Computed values

Task: estimate the PET-OMat-S (machine-learned potential) result for Ta3MoSi2 in Fmm2.
Answer: Hill shear modulus 108.4 GPa, E_VRH 278.8 GPa, ν_VRH 0.286, polycrystalline longitudinal sound velocity 5.461 km/s, transverse sound velocity v_t of the polycrystalline aggregate 2.989 km/s and Debye characteristic temperature from elastic data 395.0 K

Task: estimate the r²SCAN+SOC result for a neutral In-on-Pt antisite in SrMg2PtIn in I4mm (25-atom cell).
Answer: density of states N(E) averaged over approximately E_F ± 0.4 eV 0.503 states/eV per atom

Q: What does r2SCAN give for NiLaO6I in P312, trigonal?
A: The m_e* is 0.84 m_e.

Q: What does PET-OMat-S (machine-learned potential) give for an aluminum substitutional on tin in SnPtLa in P31m, trigonal (1 out of 9)?
A: The ΔE_sub is -0.04 eV.

Q: What does PET-OMat-S (machine-learned potential) give for Bi2AgS3Cl in P21/m, monoclinic?
A: The formation enthalpy is -0.45 eV atom⁻¹.

Task: estimate the HSE06 result for a germanium substitutional on nitrogen in Lu2C3N6 in R32, rhombohedral (1 out of 18).
Answer: unit cell dimension a 6.329 Å, unit cell dimension c 14.95 Å, average distance from the impurity site to its closest neighbour 1.946 Å and ΔV/V (per-atom volumes) 1.289 %

Q: What does PBEsol give for the (010) surface of SrCuTaS4 in P21/m (8.3 Å film)?
A: The γ_surf is 0.15 J m⁻².

Task: estimate the PBEsol result for Au substituting for Pt (site 3 of 3) in Sr2CaPt4Ga3 in C222 (1 in 12).
Answer: density of states N(E) averaged over approximately E_F ± 0.4 eV 0.488 states/eV per atom

Q: What does HSEsol+SOC give for a GaBiTeO6(11-20) slab in P312, trigonal (slab thickness = 5.2 Å)?
A: The calculated minimum direct energy gap is 3.685 eV.
When bulk GaBiTeO6 (P312) is measured, the band gap is 3.49 eV (298 K, UV-vis diffuse reflectance).

Q: What does HSE06 give for a Ni2PtFeMn2(110) slab in P4mm, tetragonal (slab thickness = 5.8 Å) (remark: doubtful: the run may have ended in a false, metastable or unconverged electronic or spin state)?
A: The electron work function is 4.18 eV.

Task: estimate the r2SCAN result for the neutral hydrogen interstitial in NiCo3 in P63/mmc, hexagonal (Co-rich limit, 24-atom supercell).
Answer: E_f 0.15 eV

Q: What does PET-MAD-S 1.6 (machine-learned potential) give for a tin substitutional on aluminum in AlV3Zr2 in R-3m, rhombohedral (1 out of 4)?
A: The ΔE_sub is -0.16 eV.

Q: What does r2SCAN give for a MoW5(110) slab in C2/m, monoclinic (slab thickness = 12.0 Å)?
A: The electron work function is 4.07 eV.

Task: estimate the r²SCAN+rVV10 result for a two-dimensional crystal of W2NbS3Te3 in Cm, monoclinic (2-layer stack).
Answer: density of states N(E) averaged over approximately E_F ± 0.2 eV 0.395 states/eV per atom

Q: What does PBEsol give for LaSeO3F in P21/m, monoclinic?
A: The volume is 19.1 Å^3/atom.

Task: estimate the r2SCAN result for a vanadium substitutional on titanium in Ti2HfBa3O9 in P-3m1, trigonal (1 out of 4) (remark: doubtful: the cell's symmetry or starting geometry may have kept it from a lower structure).
Answer: average distance from the impurity site to the 6 nearest atoms 1.969 Å